LiV2Br6 (lithium vanadium bromide) (space group P-31m) | HSE06 | computed band gap 0.9 eV
Si7C (space group P-43m) | GW (G0W0@HSE06) | computed band gap 0.5 eV
MnFe2P3O12 (space group Pm) | HSE06 | computed band gap 2.9 eV
AgCsH2Cl4 (space group I222) | r2SCAN+rVV10 | computed band gap 3.8 eV
TlYCo2Cl8 (thallium yttrium cobalt chloride) (space group R-3) | r2SCAN+U+rVV10 | computed band gap 3.2 eV
SI2O6 (space group C2/c) | HSE06 | computed band gap 3.1 eV
PtSi3P2 (space group P1) | HSE06 | computed band gap 1.0 eV
LaRh3BAs (space group Cmcm) | r²SCAN | computed band gap 0.0 eV
Sr3SnS4 (space group Pmmm) | r2SCAN+rVV10 | computed band gap 1.6 eV
TlTaS2 (thallium tantalum sulfide) (space group P63/mmc) | HSE06 | computed band gap 0.0 eV
KSmTe2 (potassium samarium telluride) (space group R-3m) | HSE06 (remark: 4f levels left out) | computed band gap 1.9 eV
Ca2SnGe2 (calcium tin germanide) (space group P4/mbm) | HSE06 | computed band gap 0.0 eV
SrCuCr2O8 (strontium copper chromium oxide) (space group P-1) | r²SCAN | computed band gap 0.9 eV
Hg2Mn3O8 (mercury manganese oxide) (space group C2/m) | r2SCAN+U | computed band gap 1.6 eV
BaY2TiN4 (space group Cmcm) | HSE06 | computed band gap 2.2 eV
CsSrAs (space group Pnma) | HSE06 | computed band gap 2.2 eV
PbHfO3 (lead hafnium oxide) (space group Pbam) | HSE06 | computed band gap 3.8 eV; vs observed: band gap 3.4 eV (perovskite, optical measurement)
RhSbO4 (space group I41md) | HSE06 | computed band gap 2.0 eV
SrGe2VO7 (space group C2) | HSE06 | computed band gap 3.3 eV
Ta2WTe6 (tantalum tungsten telluride) (space group C2/m) | HSE06 | computed band gap 0.0 eV
La2YRhO6 (space group P21/c) | HSE06 | computed band gap 3.6 eV
Rb4Pm3TmS8 (rubidium promethium thulium sulfide) (space group R-3m) | HSE06 (remark: 4f levels left out) | computed band gap 3.1 eV
CsUMoO6 (cesium uranium molybdenum oxide) (space group Imma) | HSE06 | computed band gap 0.3 eV
C12H12F3NO3S (space group P1) | HSE06 | computed band gap 5.0 eV